Calculated properties

| compound | space group | case | lab value | theory | remark | highest-frequency Γ mode without LO–TO splitting [cm^-1] |
|---|---|---|---|---|---|---|
| Ag2CdSe2SnTe2 | C2, #5 | - | - | DFT-PBEsol | without LO-TO splitting | 211 |
| K2RbS6Yb3 | C2/m, #12 | - | - | SevenNet-l3i5 (machine-learned potential) | without LO-TO splitting | 196 |
| CoFe3Ni7Pt | Pmm2, #25 | - | - | PET-OMat-S (machine-learned potential) | without LO-TO splitting | 272 |
| α-magnesium | - | +2% (0001) biaxial strain | unstrained Mg (hcp, P63/mmc): highest zone-centre phonon = 7.23 THz (290 K, Γ3+ mode, from force-constant fit to measured phonon data) | DFT (LDA) | doubtful: the k-mesh, or the interpolation on it, may be too coarse; without LO-TO splitting | 257 |
| Co2Cu7 | P-31m, #162 | - | - | SevenNet-l3i5 (machine-learned potential) | without LO-TO splitting | 260 |
| S3TeTi2 | P3m1, #156 | - | - | rVV10 | without LO-TO splitting | 356 |
| AgAuGa2Se4 | I-4 | - | - | SevenNet-l3i5 (machine-learned potential) | without LO-TO splitting | 203 |
| antifluorite magnesium silicide | - | - | highest zone-centre phonon = 267 cm⁻¹ (at 300 K) | DFT-PBEsol | without LO-TO splitting | 282 |
| Cu2LuO2ScSe2 | P4mm, #99 | - | - | SevenNet-0+D3(BJ) (machine-learned potential) | without LO-TO splitting | 533 |
| C20H14N2S6 | P21/c, #14 | - | - | PET-MAD-S 1.6+D3(BJ) (machine-learned potential) | without LO-TO splitting | 3179 |
| Zr2WAu | P4/mmm | - | - | DFT-PBEsol | without LO-TO splitting | 231 |
| CdCoO2 | P4/nmm | - | - | SevenNet-l3i5 (machine-learned potential) | not the ground state; without LO-TO splitting | 467 |
| BiMn2Sb | R-3m, #166 | - | - | DFT-PBEsol | without LO-TO splitting | 190 |
| ReRuFeAl | F-43m | - | - | DFT-PBEsol | without LO-TO splitting | 326 |
| Co2FeGa | P4/mmm, #123 | - | - | DFT-PBEsol | without LO-TO splitting | 297 |
| LaCu2Si | Cmcm | - | - | PET-OMAD-S (machine-learned potential) | without LO-TO splitting | 346 |
| Li4O4Ru | I4/m, #87 | - | - | SevenNet-l3i5 (machine-learned potential) | without LO-TO splitting | 620 |
| Pb4Ga4GeS12 | P-421c | - | - | DFT-PBEsol | without LO-TO splitting | 399 |
| wurtzite ZnS | P63mc | - | ZnS (F-43m): highest zone-centre phonon = 277 cm⁻¹ (Raman scattering at room temperature) | DFT-PBEsol | without LO-TO splitting | 338 |
| C2Ge3Zn | P3m1, #156 | - | - | PET-MAD-S 1.6 (machine-learned potential) | without LO-TO splitting | 644 |
| MgPb3S4 | Cmmm, #65 | - | - | DFT-PBEsol | without LO-TO splitting | 260 |
| BaNbO6Sb | P312, #149 | - | - | PET-OMAD-S (machine-learned potential) | without LO-TO splitting | 678 |
| chlorine (Cl) | Cmce, #64 | under 3 GPa pressure | Cl (Cmce) at ambient pressure: highest zone-centre phonon = 539 cm⁻¹ (Raman spectroscopy) | r2SCAN+D3(BJ) | without LO-TO splitting | 496 |
| Fe7Si | I4/mmm, #139 | - | - | PET-OMat-S (machine-learned potential) | without LO-TO splitting | 338 |
| GeCoSi | Pnma | - | - | PET-OMat-S (machine-learned potential) | without LO-TO splitting | 364 |
| C20H20F6O4PS12 | P-1 | at 6 GPa | - | rVV10 | without LO-TO splitting | 3145 |
| Pb2Pd2Sr | P4/nmm, #129 | - | - | PET-MAD-S 1.6 (machine-learned potential) | without LO-TO splitting | 154 |
| MoNb6 | C2/m, #12 | - | - | PET-OMat-S (machine-learned potential) | without LO-TO splitting | 212 |
| CuOs4V5 | P4/mmm, #123 | - | - | PET-OMat-S (machine-learned potential) | without LO-TO splitting | 280 |
| Au3CuLa2Sb4 | P-4m2, #115 | - | - | PET-MAD-S 1.6 (machine-learned potential) | without LO-TO splitting | 192 |
| CrCu5 | P4/mmm | - | - | MACE-MPA-0 (machine-learned potential) | not the ground state; without LO-TO splitting | 224 |
| Ag2Cu5 | C2/c, #15 | - | - | SevenNet-l3i5 (machine-learned potential) | without LO-TO splitting | 222 |